First-principles data

| Formula | Space group | Functional | Result | experimental value |
|---|---|---|---|---|
| FeZn13 | C2/m, No. 12 | MACE-MPA-0 (machine-learned potential) | mean atomic volume 14.5 Å³/atom | volume = 14.66 Å³/atom (293 K, diffraction) |
| zinc-blende indium monoantimonide | F-43m, No. 216 | DFT-r2SCAN | shear modulus (VRH average) 22.15 GPa; Hill Young's modulus EH 56.67 GPa; elastic stiffness constant C11 62.71 GPa; elastic stiffness constant C12 32.82 GPa; elastic stiffness constant C44 28.84 GPa; VRH Poisson's ratio 0.279 | shear modulus = 22.1 GPa (isotropic average of measured elastic constants), Young's modulus = 61.9 GPa (zincblende, isotropic polycrystal average), C11 = 66.9 GPa (sphalerite, single crystal, 300 K), C12 = 37.88 GPa (sphalerite, single crystal, extrapolated to 0 K), C44 = 30.2 GPa (single crystal, 300 K), Poisson's ratio = 0.298 (isotropic average of measured elastic constants) |